Simulation summary

* SrSn2O3 [No. 62]: DFT (r2SCAN) shear elastic modulus 20 GPa, Young's modulus 53 GPa
* Rb2AuSb [No. 63]: r2SCAN+rVV10 computed smallest direct band-gap energy E_g,dir 1.36 eV
* Ti7Mo(CO3)16 [P-1]: DFT (r2SCAN) shear elastic modulus 28 GPa, Young's modulus 68 GPa
* CaSbO3 [P21], no spin: DFT (r2SCAN) atomic volume 13 Å3/atom
* Si2Se [No. 63]: DFT (r2SCAN) bulk modulus B 29 GPa
* orthorhombic magnesium germanium nitride [No. 33]: hybrid DFT (HSE06) computed energy band gap 4.1 eV [experiment: MgGeN2 (Pna21): band gap 4.28 eV (film, optical transmittance)]
* FeSi-type osmium monosilicide [No. 198]: r2SCAN+rVV10 total magnetic moment per atom 0.0 Bohr magnetons per atom
* Ba4Zn4N [No. 139]: r2SCAN+rVV10 atomic volume 29 Å3/atom
* SrV4O9 [No. 85]: r2SCANh computed smallest direct band-gap energy E_g,dir 3.17 eV, theoretical density 3.91 g/cc, E_compound − E_competing phases 4 meV atom⁻¹
* Ga2Hf5N3 [No. 166], isolated B solute atom: DFT (PBEsol) solution energy of B on the N site -0.92 eV, enthalpy of solution of B substituting for N at the solubility limit 0.37 eV, volume change per B atom substituting for N 5.7 Å3
* platinum ditelluride (PtTe2) [No. 164], (0001) face: DFT (r2SCAN) r²SCAN adsorption energy of O 2.27 eV, r2SCAN-calculated adsorption energy E_ads for CO -0.03 eV, difference in adsorption energy (O minus CO) at the r2SCAN level 2.295 eV
* Hf2Pt3(116) surface [No. 139]: r2SCAN+rVV10 E_vac − E_F 3.9 eV
* ordered LiIn0.5Al0.5Te2 [No. 82]: r2SCAN+rVV10 atomic volume 31 Å3/atom
* RuO4 [P-43n]: r2SCAN+rVV10 formation energy from the elements -0.7 eV per atom [experiment: RuO4 (phase not stated): formation enthalpy -239.3 kJ/mol]
* cubic Laves phase LaAl2 [Fd-3m]: DFT (r2SCAN) shear elastic modulus 48 GPa, Young's modulus 118 GPa
* hexagonal molybdenum monophosphide(10-11) surface: the study of adsorption in BEEF-vdW (on RPBE's structures) Bayesian error estimate σ for the adsorption energy of oxygen (BEEF-vdW) 0.17 eV, Bayesian error estimate σ for the adsorption energy of nitrogen (BEEF-vdW) 0.20 eV, spread of the difference between the N* and O* binding energies across the BEEF-vdW ensemble 0.17 eV